Simulation summary

At the r2SCAN meta-GGA level, Hf3AlC2 [No. 164] shows an energy of formation of -0.88 eV/atom.
According to r2SCAN meta-GGA, Ca3N2 [No. 2] has an energy of formation of -0.87 eV/atom. In experiments on Ca3N2 (Ia-3), the formation enthalpy is -439.7 kJ/mol, or -0.9114 eV/atom (powder, high-temperature oxide melt drop solution calorimetry).
According to r2SCAN meta-GGA, MoGe2 [No. 70] has an energy of formation of -0.08 eV/atom.
At the r2SCAN meta-GGA level, CsPaAsP [R-3m] shows an energy of formation of -1.02 eV/atom.
According to r2SCAN meta-GGA, Ta4CN3 [No. 43] has an energy of formation of -1.09 eV/atom.
According to r2SCAN meta-GGA, KNd2CuS4 [No. 63] has an energy of formation of -1.89 eV/atom.
According to r2SCAN meta-GGA, Ba2Y2Sc6In2Al2O3 [I4/mmm] has an energy of formation of -1.38 eV/atom.
At the r2SCAN meta-GGA level, LaBiGa2O6 [No. 36] shows an energy of formation of -2.29 eV/atom.
At the r2SCAN meta-GGA level, Zr30In4BCBi18 [No. 157] shows an energy of formation of -0.49 eV/atom.
According to r²SCAN+rVV10, MgB7 [No. 74] has an energy of formation of -0.16 eV/atom.
At the r2SCAN meta-GGA level, W7Mn5Zn2Si22 [No. 123] shows an energy of formation of -0.21 eV/atom.
According to r2SCAN meta-GGA, LaCoGe [No. 129] has an energy of formation of -0.60 eV/atom.
At the r2SCAN meta-GGA level, CsHf12N15 [No. 162] shows an energy of formation of -1.77 eV/atom.
At the r²SCAN+U level, SrLaCrO4 [No. 107] shows an energy of formation of -3.18 eV/atom.
At the r2SCAN meta-GGA level, YV31C32 [No. 221] shows an energy of formation of -0.49 eV/atom.
At the r2SCAN meta-GGA level, RbUO3 [No. 221] shows an energy of formation of -3.18 eV/atom. As measured, RbUO3 (Pm-3m) has a formation enthalpy of -1521 kJ/mol (298.15 K, solution calorimetry).
According to r2SCAN meta-GGA, KLa4AsTe4 [No. 166] has an energy of formation of -1.82 eV/atom.
At the r2SCAN meta-GGA level, Ba3HSi5B7O24 [P1] shows an energy of formation of -2.85 eV/atom.
At the r2SCAN meta-GGA level, Zn2(NH2)F3 [No. 11] shows an energy of formation of -1.62 eV/atom.
At the r²SCAN+rVV10 level, SbAs7O20 [No. 1] shows an energy of formation of -1.30 eV/atom.
At the r2SCAN meta-GGA level, Hf2ZnN [No. 63] shows an energy of formation of -1.12 eV/atom.
According to r²SCAN+rVV10, KYZn4P4 [No. 164] has an energy of formation of -0.73 eV/atom.
At the r²SCAN+rVV10 level, CsMo30Sb12P24 [No. 6] shows an energy of formation of -0.50 eV/atom.
According to r2SCAN meta-GGA, Cu4CoI5 [No. 1] has an energy of formation of -0.11 eV/atom.